Computed values

r2SCAN predicts that Tl4SiS4 (Cc) has a net spin moment of 0.00 μB per atom.

r²SCAN+DMFT at 600 K with a fixed double counting, paramagnetic gives ZrFe5Si3 (P4/mmm) (double counting: fixed, kelvin: 600) a largest DMFT instantaneous on-site magnetic moment (z component) of 2.19 μ_B.

r2SCAN predicts that scheelite-type SrMoO4 (I41/a) has a cell volume per atom of 14.6 Å3/atom. Experiment gives it a volume of 14.55 Å³/atom (diffraction).

r²SCAN, against HSE06's band edges predicts that Ga-site Zn in Ga2SiS (I-42d) has an energy separation between the deepest defect level and the nearest band edge of 0.36 eV and a dopant acceptor level above the VBM of 0.36 eV.